DFT results

ZrSn2S4Se2 (P3m1), at 3 GPa
functional: B1WC
calculated direct band gap: 1.952 eV

Li3N (Pm-3m), +2% uniaxial strain along [001], other dimensions held
functional: BEEF-vdW
calculated direct band gap: 1.690 eV

CaIn2SnO6 (R3), +0.75% biaxial strain in the (10-10) plane
functional: HISS
calculated direct band gap: 4.284 eV

YAlOSe2 (P4/nmm)
functional: HSE06 hybrid DFT
calculated direct band gap: 2.174 eV

CaCd2Zn2Te5 (Imm2)
functional: HISS
calculated direct band gap: 2.235 eV

SrLi2GeS4 (I-42m, No. 121)
functional: OFR2
calculated direct band gap: 2.235 eV
measured: band gap 3.75 eV (powder, optical absorption edge)

BiIrTe (Pca21, No. 29)
functional: mBJ
calculated direct band gap: 0.708 eV

CsRb3AuICl2 (Pm)
functional: HSE06 hybrid DFT
calculated direct band gap: 3.755 eV

HgPbS2 (P-4m2), at 1 GPa
functional: DFT-LDA
calculated direct band gap: 0.757 eV

Ga4CO4 (I-4, No. 82), +1% uniaxial strain along [110]
functional: B1WC
calculated direct band gap: 3.357 eV

CdBe3Te4 (P-43m, No. 215)
functional: r2SCAN meta-GGA
calculated direct band gap: 2.261 eV

SnCaF6 (P312, No. 149)
functional: HSE06 hybrid DFT
calculated direct band gap: 8.072 eV

CaPbS2 (R-3m, No. 166)
functional: r2SCAN meta-GGA
calculated direct band gap: 2.153 eV

BiNaSe2 (R3m, No. 160)
functional: GGA-PBEsol
calculated direct band gap: 1.204 eV

In2Ga2Al3As7 (R3m)
functional: HSE06 hybrid DFT
calculated direct band gap: 0.989 eV

BaMgPF (P4/nmm)
functional: DD-r2SCANH
calculated direct band gap: 3.035 eV

LT-zirconium molybdate, +0.8% biaxial strain in the (001) plane
functional: HSE06 hybrid DFT
calculated direct band gap: 4.829 eV

AlIn4As4Sb (R3m, No. 160)
functional: HISS
calculated direct band gap: 0.934 eV
hole eff. mass (directional harmonic avg.): 0.143 mₑ

CuK4CsO2Se (P4/mmm, No. 123), +1.5% uniaxial strain along [001], other dimensions held
functional: GGA-PBEsol
calculated direct band gap: 1.130 eV

AgPN2 (I-42d)
functional: BLYP
calculated direct band gap: 2.535 eV

scheelite lutetium orthovanadate, -1% biaxial strain in the (110) plane
functional: optB88-vdW
calculated direct band gap: 2.520 eV
measured: unstrained LuVO4 (I41/amd): band gap 3.79 eV (normal-incidence reflectance maximum)

PbAg2Br4 (C2/m, No. 12)
functional: TASK
calculated direct band gap: 3.914 eV

ZnTiO3 (zinc metatitanate) (P-1, No. 2), +2% biaxial strain in the (001) plane
functional: HSE06 hybrid DFT
calculated direct band gap: 5.006 eV
measured: unstrained ZnTiO3 (R-3): band gap 3.06 eV

CuKO (I4/mmm, No. 139), -3% biaxial strain in the (001) plane
functional: GGA-PBEsol
calculated direct band gap: 1.469 eV

Ca2SSe (R-3m, No. 166), +1.5% uniaxial strain along [0001]
functional: HSE06 hybrid DFT
calculated direct band gap: 3.955 eV

AlGaScN3 (Imm2, No. 44), at 5 GPa
functional: GW (G0W0 from r2SCAN)
calculated direct band gap: 3.585 eV

CuAlTe2 (I-42d), -1.6% biaxial strain in the (001) plane
functional: PBEsol+D3
calculated direct band gap: 1.467 eV
measured: unstrained CuAlTe2 (I-42d): band gap 2.06 eV

SnMgPbS3 (Imm2, No. 44)
functional: HSE06 hybrid DFT
calculated direct band gap: 1.464 eV
hole eff. mass (directional harmonic avg.): 0.312 mₑ

Cd4RbP2As (P4/mmm, No. 123)
functional: sX-LDA
calculated direct band gap: 0.568 eV
hole eff. mass (directional harmonic avg.): 0.160 mₑ

Ti4HfS10 (C2/m, No. 12), +1.6% biaxial strain in the (001) plane, other dimensions held
functional: PBEsol0
calculated direct band gap: 1.682 eV

CsB2NbO6 (R-3m)
functional: evGW0@r2SCAN
calculated direct band gap: 4.568 eV

Sc2CuLiSe4 (I-42m, No. 121), +1.8% shear strain between [100] and [001]
functional: vdW-DF2
calculated direct band gap: 1.539 eV